Simulation summary

Compound; Symmetry; System; Theory; Remark; Result; lab value
Sn₇Si₅C₂; R3m; -; optPBE-vdW; -; formation energy 0.5 eV per atom; -
stannite Cu₂CdSnTe₄; -; -; DFT (PBEsol); without LO-TO splitting; highest-frequency Γ mode without LO–TO splitting 184 cm^-1; highest zone-centre phonon = 196 cm⁻¹ (powder, Raman)
Ir₆Zn₃Al₂Ga; Immm; -; r2SCAN meta-GGA; -; formation energy -0.6 eV per atom; -
MgCoGe; P4/nmm; +0.75% biaxial strain in the (001) plane; DFT (PBEsol); -; V/N 15 Å³ per atom; -
Bi2As2STe5; R3m; -; r²SCAN+rVV10; -; "length of lattice vector a 4.163 Å; unit-cell parameter c 59.63 Å; theoretical density 6.891 g/cm^3; average nearest-neighbor distance ⟨d_NN⟩ 2.902 Å"; -
Y2Sc2InN5; Immm; -; SCAN; -; calculated electronic band gap 1.0 eV; -
BeZnSnSiAs₄; I-4; -; DFT (PBEsol); doubtful; low-frequency dielectric constant 15; -
RbKO₂; C2/c; uniaxial [001] strain of +2.25%; B1WC; -; calculated lowest direct bandgap 3.663 eV; -
ZnPt₂In; Pmm2; -; DFT-LDA; without LO-TO splitting; highest-frequency Γ mode without LO–TO splitting 214 cm^-1; -
AsAt₃; R-3; at p = 6 GPa; r²SCAN+rVV10; -; V/N 33 Å³ per atom; -
MgZnO₂; Pmn2₁; +1.6% biaxial (001) strain at constant perpendicular cell length; r2SCAN meta-GGA; -; "average nearest-neighbor distance ⟨d_NN⟩ 1.969 Å; min. Mg–1NN distance 1.969 Å; longest Mg bond length in the first coordination shell 2.008 Å"; -
Li₂LuBiTe₄; P2/m; -; SCAN; -; effective mass of electrons 0.23 m_e; -
Sc₂GaAlN₄; P2/m; uniaxial [100] strain of +1%; GW (G0W0 from r²SCAN); -; calculated lowest direct bandgap 2.392 eV; -
Ti₂VSi₂Ge; Cmmm; -; DFT-LDA; -; N(E) within ~0.2 eV of E_F 0.646 states/eV per atom; -
Ba2LaAu; P4/mmm; -; BEEF-vdW; -; V/N 41 Å³ per atom; -
CdSb₂S₄; C2/m; -; rVV10; -; effective mass of electrons 0.29 m_e; -
Al2ZrO5; Cmcm; -1% biaxial strain in the (001) plane; r2SCAN meta-GGA; -; V/N 11 Å³ per atom; -
PdPt3Al8; Pm-3m; -; HSE06 hybrid DFT; doubtful: it includes the strain energy of another functional's geometry; formation energy referenced to the Fm-3m phases of PdAl₂ and PtAl₂ 0.317 meV/atom; -
TiRh₂In; Fm-3m; -; HISS; without LO-TO splitting; highest-frequency Γ mode without LO–TO splitting 220 cm^-1; -
YInSe2; R-3m; -; WC; doubtful; effective mass of electrons 0.60 m_e; -
cubic boron arsenide; -; -; AFQMC; -; crystal binding energy relative to isolated atoms 4.629 eV per atom; -
SiGe₄C; P3m1; uniaxial [1-100] strain of +0.75%; PET-MAD-S 1.6 (machine-learned potential); -; V/N 19 Å³ per atom; -
Cu₂CdPbSe₂Te₂; Fmm2; at p = 2 GPa; DFT (PBEsol); without LO-TO splitting; highest-frequency Γ mode without LO–TO splitting 206 cm^-1; -
BaSr₂ZrAl₂O₉; P-3m1; (0001)-plane biaxial strain: -0.5%; MS1; -; N(E) within ~0.4 eV of E_F 0.598 states/eV per atom; -
Pt₆AuAs; Fm-3m; cell parameters taken from Pt₆AuSb; HISS; without LO-TO splitting; highest-frequency Γ mode without LO–TO splitting 184 cm^-1; -
LiBaSb; P-6m2; on the lattice of LiBaAs; rev-vdW-DF2; -; lowest zone-center optical phonon frequency (negative if imaginary) 106.0 cm^-1; -
1T''-niobium ditelluride; -; -; rVV10; -; V/N 28 Å³ per atom; volume = 26.20 Å³/atom (diffraction)
Rb₄ZnP₂; R-3m; -; DFT (PBEsol); -; "elastic modulus C13 7.31 GPa; elastic modulus C33 39.24 GPa; elastic modulus C44 4.64 GPa; polycrystalline Poisson's ratio ν (Hill average) 0.297; aggregate compressional wave velocity V_P 2.969 km/s; aggregate shear-wave velocity V_S 1.595 km/s"; -
TaNi₂; Cmmm; -; HSE12; -; V/N 13 Å³ per atom; TaNi2 (I4/mmm): volume = 13.11 Å³/atom (diffraction)
Ga₆BAs₇; R3m; cell parameters taken from Al₆BAs₇; r2SCAN meta-GGA; -; lowest zone-center optical phonon frequency (negative if imaginary) 38.30 cm^-1; -
KRb₄CuO₂Se; P4/mmm; -; evGW0@r²SCAN; -; calculated lowest direct bandgap 2.564 eV; -
rock-salt ScN; Fm-3m; -; r2SCAN meta-GGA; -; "Voigt–Reuss–Hill shear modulus 168.4 GPa; Young's modulus E in the Hill approximation 400.0 GPa; elastic modulus C11 419.0 GPa; elastic modulus C12 110.3 GPa; elastic modulus C44 178.6 GPa; polycrystalline Poisson's ratio ν (Hill average) 0.187"; -